Computed values

Crystal  Symmetry  Method  Result  experiment
PZn2  No. 12  HSE06  density of states N(E) averaged over approximately E_F ± 0.4 eV 0.272 states/eV per atom  -
Co3NiSi2  No. 115  LDA  density of states N(E) averaged over approximately E_F ± 0.4 eV 1.071 states/eV per atom  -
cubic CTi2  -  HSE06  density of states N(E) averaged over approximately E_F ± 0.4 eV 0.332 states/eV per atom  -
RuSn2  No. 140  r²SCAN  density of states N(E) averaged over approximately E_F ± 0.4 eV 0.623 states/eV per atom; ħω_p (directional average) 5.525 eV; ab-plane unscreened plasma frequency 5.900 eV; intraband plasma frequency ω_p (E ∥ c) 4.686 eV; direction-averaged ρλ 10.98 10⁻¹⁶ Ω m²; basal-plane ρλ 10.01 10⁻¹⁶ Ω m²  -
Co4NiPdSc6  No. 139  rVV10  density of states N(E) averaged over approximately E_F ± 0.4 eV 0.540 states/eV per atom; spin polarization ratio near the Fermi energy 16.46 %; max. atomic spin moment m_s 0.749 Bohr magnetons  -
Ga6HfNi2Zr3  No. 160  r²SCAN  density of states N(E) averaged over approximately E_F ± 0.4 eV 0.720 states/eV per atom; maximum zone-centre phonon frequency ω_max of the modelled cell 293.2 cm⁻¹; mixing energy relative to Hf2NiGa3 and Zr2NiGa3 in the R-3m structure 0.733 meV/atom  -
BPt  No. 12  OFR2  density of states N(E) averaged over approximately E_F ± 0.4 eV 0.283 states/eV per atom  -
Hf2MoN6Ti3  No. 164  HSE06  density of states N(E) averaged over approximately E_F ± 0.4 eV 0.374 states/eV per atom  -
Mg2HgO3  Pmmm  TASK  density of states N(E) averaged over approximately E_F ± 0.4 eV 0.047 states/eV per atom  -
NbV2  No. 227  vdW-DF3-opt2  density of states N(E) averaged over approximately E_F ± 0.4 eV 1.269 states/eV per atom  -
AlCu2Ta  No. 65  vdW-DF3-opt1  density of states N(E) averaged over approximately E_F ± 0.4 eV 0.503 states/eV per atom  -
GeSn  No. 187  AM05  density of states N(E) averaged over approximately E_F ± 0.4 eV 0.093 states/eV per atom  -
Co2Ti2Y  No. 69  BEEF-vdW  density of states N(E) averaged over approximately E_F ± 0.4 eV 0.912 states/eV per atom  -
hcp Ti  -  PBEsol  density of states N(E) averaged over approximately E_F ± 0.4 eV 1.294 states/eV per atom; ħω_p (directional average) 3.927 eV; ab-plane unscreened plasma frequency 3.898 eV; intraband plasma frequency ω_p (E ∥ c) 3.983 eV; direction-averaged ρλ 11.42 10⁻¹⁶ Ω m²; basal-plane ρλ 12.39 10⁻¹⁶ Ω m²  plasma energy 2.52 eV (Drude fit by eye to infrared optical constants)
SSnTe7Zr3  No. 156  r²SCAN+rVV10  density of states N(E) averaged over approximately E_F ± 0.4 eV 0.258 states/eV per atom  -
ScSe  P63/mmc  r²SCAN  density of states N(E) averaged over approximately E_F ± 0.4 eV 0.659 states/eV per atom; maximum zone-centre phonon frequency ω_max of the modelled cell 255.6 cm⁻¹  -